DFT results

At the r2SCAN level, BaTa3W3N9 (P31m) (remark: the magnetic order is undecided) shows a largest atomic moment of 0.09 μB, a magnetisation of 0.07 T and a size of the spin polarisation at Fermi level of 40 %.

According to r2SCAN+rVV10, Cs2O2 (Immm) has a volume of 25.4 Å³ per atom. When it is measured, the volume is 26.11 Å³/atom (diffraction).

At the r2SCAN level, the (0 1 2) facet of Y2Pd (Pnma) shows a surface energy of 1.18 J/m².

At the r2SCAN+rVV10, against HSE06's band edges level, O vacancy in Tb2Ge2O7 (Fd-3m) (remark: 4f levels left out) shows a defect's donor level, below the conduction-band bottom of 1.74 eV, a defect's acceptor level, above the valence-band top of 4.94 eV and a defect's deepest level, from the nearer band edge of 1.74 eV.

At the HSE06 level, ZnGa2SnP4 (I-4) shows a calculated least direct gap of 1.89 eV.

According to r2SCAN, MgAl4SiAs6 (P-421m) has a volume of 23.0 Å³ per atom.

At the HSEsol level, Ba7EuZr2Ti6O24 (R3m) shows a volume of 12.9 Å³ per atom.

At the G0W0 from r2SCAN level, Ca2NdN2Cl (P-3m1) (remark: 4f levels left out) shows a calculated band gap by G0W0 of 2.48 eV.

According to r2SCAN, YMgSn (I4/mmm) has a density of 5.02 g/cm³, an energy above competing phases of -66 meV/atom, a cohesive energy of 3.71 eV/atom and a states at Fermi level of 0.33 per eV per atom.

At the r2SCAN+rVV10 level, NaBi2 (P4/nmm) shows a net moment of 0.00 μB per atom.

According to HSE06, AgInS2 (Pna21) has an energy of formation of -0.56 eV per atom.

According to r2SCAN, Ni2Pt (I4/mmm) has a largest atomic moment of 0.87 μB, a magnetisation of 0.58 T, a size of the spin polarisation at Fermi level of 66 % and a lead of parallel spins over the best other order of 10 meV per magnetic atom.

According to r2SCAN+rVV10, CsHg4 (I4/mmm) has an energy of formation of -0.23 eV per atom.

According to r2SCAN, ordered Hf0.5Zr1.5Pd (P4mm) has a shear modulus of 52 GPa and a Young's modulus of 139 GPa.

According to BEEF-vdW, on RPBE's structures, the (0 0 1) facet of Cu11Au7Si2 (C2) has an adsorption energy of H by BEEF-vdW of 0.15 eV, an adsorption energy of O by BEEF-vdW of 0.16 eV and an adsorption energy of H less that of O by BEEF-vdW of -0.01 eV.

According to r2SCAN, zinc-blende GeSi (F-43m) has a shear modulus of 64 GPa and a Young's modulus of 153 GPa.